First-principles data

orthorhombic AlB$_{5}$N$_{6}$ [Amm2], at 4.5 gigapascals; LDA; conduction-band effective mass: 0.47 mₑ
ScGa2BN4 [P3m1]; GGA-PBE (remark: doubtful: it includes the strain energy of another functional's geometry); ΔE$_{f}$: -0.74 eV per atom
wurtzite InN [P63mc]; GGA-PBEsol (remark: doubtful); Hill-averaged shear modulus G$_{H}$: 52.80 GPa; VRH Young's modulus: 140.1 GPa; elastic stiffness constant C$_{11}$: 212.6 GPa; elastic stiffness constant C$_{12}$: 108.0 GPa; elastic stiffness constant C$_{13}$: 88.37 GPa; elastic stiffness constant C$_{33}$: 221.5 GPa [experiment: C12 104 GPa (wurtzite, 300 K); InN (P63mc): C11 225 GPa (film, grazing-incidence inelastic x-ray scattering), C13 108 GPa (film, grazing-incidence inelastic x-ray scattering), C33 265 GPa (film, grazing-incidence inelastic x-ray scattering)]
Cs2NiP2O7 [Cc]; r²SCAN; largest on-site spin moment: 1.690 Bohr magnetons
tetragonal ThRh$_{2}$Si$_{2}$ [I4/mmm], under biaxial strain of +2.4% in the (100) plane, other dimensions fixed; r²SCAN; average nearest-neighbor distance ⟨d$_{NN}$⟩: 2.589 Å; d$_{min}$(Si–first shell): 2.435 Å; maximum first-shell Si–neighbour separation r$_{max}$: 2.572 Å
monoclinic CoNiGeSi [P2$_{1}$]; GGA-PBE; electronic DOS in a window of about ±0.2 eV centered on the Fermi energy: 0.472 states/eV per atom
orthorhombic ordered Na$_{0.5}$Li$_{0.5}$MgF$_{3}$ [Amm2], at 5 gigapascals; GGA-PBEsol; hole effective mass (harmonic mean over directions): 2.187 mₑ
ordered PtSe$_{0.75}$S$_{0.75}$Te$_{0.5}$, two-dimensional crystal; r²SCAN (remark: doubtful); electron affinity: 4.77 eV